Compound; Symmetry; Case; Theory; Remark; Result; experiment
θ-Ni2Si; P63/mmc; at 5 GPa; PBEsol; -; volumetric change -1.996 %; -
FePb2TaO6; Fm-3m; on the lattice of ScPb2TaO6; r2SCAN; -; max. atomic spin moment ms 4.152 Bohr magnetons; unstrained FePb2TaO6 (alloy, R3m): ordered moment 3.08 μB (for Fe, 10 K, neutron powder diffraction)
AgGaSSe; Pc; P1 order with 50% unlike pairs; PBE; -; "ρ_calc 4.990 g/cm^3; mean nearest-neighbour (NN) spacing 2.421 Å; length of lattice vector a 6.902 Å; lattice constant b 8.361 Å; c lattice constant 6.901 Å; lattice angle β of the conventional cell 105.3 deg"; -
Zr3CN; R-3; +0.8% uniaxial strain along [0001]; r2SCAN; -; atomic volume 15.0 A^3/atom; -
Mn2Ni4InGa; R-3m; -; PBEsol; -; "length of lattice vector a 4.116 Å; c lattice constant 20.36 Å; ρ_calc 8.825 g/cm^3; mean nearest-neighbour (NN) spacing 2.448 Å; shortest Mn–neighbor distance in the first coordination shell 2.450 Å; distance from Mn to its farthest first-shell neighbor 2.932 Å"; -
GeZrO4; Pc; -; r2SCANh; -; computed band gap Eg 5.12 eV; -
AlBNSb; P3m1; -; rVV10; -; atomic volume 16.0 A^3/atom; -
ordered In0.5Ga0.5N; P3m1; -3% biaxial strain in the (11-20) plane; GFN1-xTB (tight binding); -; atomic volume 14.5 A^3/atom; -
Sc4C2Ge; R3m; -; LDA; -; formation energy from the elements -0.28 eV per atom; -
ZrTe2; P-3m1; +1% biaxial strain in the (0001) plane, other dimensions held; TPSS; -; "DOS within ~0.2 eV of EF 0.311 states/eV per atom; average vF 5.187 10⁵ m/s"; -
WCrP2Cl2; P-6m2; -; SevenNet-0 (machine-learned potential); doubtful: it includes the strain energy of another functional's geometry; formation energy from the elements -0.34 eV per atom; -
epsilon-Ti2N; -; -; LDA; -; atomic volume 11.8 A^3/atom; volume 12.37 Å³/atom (diffraction)
VNb2N3; C2/m; -; r2SCAN; -; mean bond length between the V site and its 6 nearest neighbours 2.121 Å; -
KLaHfTiO6; Pmm2; -; MACE-MPA-0 (machine-learned potential); -; atomic volume 13.3 A^3/atom; -
In2GaAlN4; Ama2; -; MS2; doubtful: it includes the strain energy of another functional's geometry; total energy with respect to the I-4-ordered phase 34.35 meV per atom; -
FePtNi2; R-3m; -; WC; -; "DOS within ~0.2 eV of EF 1.065 states/eV per atom; average vF 3.247 10⁵ m/s; spin polarisation near the Fermi level -64.33 %; max. atomic spin moment ms 2.740 Bohr magnetons"; -